formula; space group; case; theory; result; experiment
Hf2Ti2N3; R-3m; -; r²SCAN; "modulus of rigidity (G) 133 GPa; modulus of elasticity in tension 335 GPa"; -
ThHf2O6; P21/c; -; HSE; calculated band-gap energy 5.76 eV; -
SrCuScS3; Cmcm; -; HSE; calculated band-gap energy 1.93 eV; band gap 2.24 eV (powder, diffuse reflectance)
Ta2Co3Si; P63/mmc; (10-10) surface; r²SCAN; surface formation energy 2.83 J/m^2; -
Mg7Be15In2Te24; P1; -; HSEsol; E_f -0.56 eV atom⁻¹; -
CoIr2; P-3m1; -; r²SCAN; "largest atom-resolved magnetic moment 1.99 μ_B; magnetisation μ_0M 0.00 T; spin polarization ratio at the Fermi energy (absolute value) 0.00 %; energy change from FM to the most stable non-FM ordering -9 meV per magnetic atom"; -
Ba3Mo2O7; I4/mmm; -; r²SCAN; average volume per atom 14.8 Å³ per atom; -
Sr2Cd(PO4)2; R-3m; -; r²SCAN; net magnetization 0.00 μB/atom; -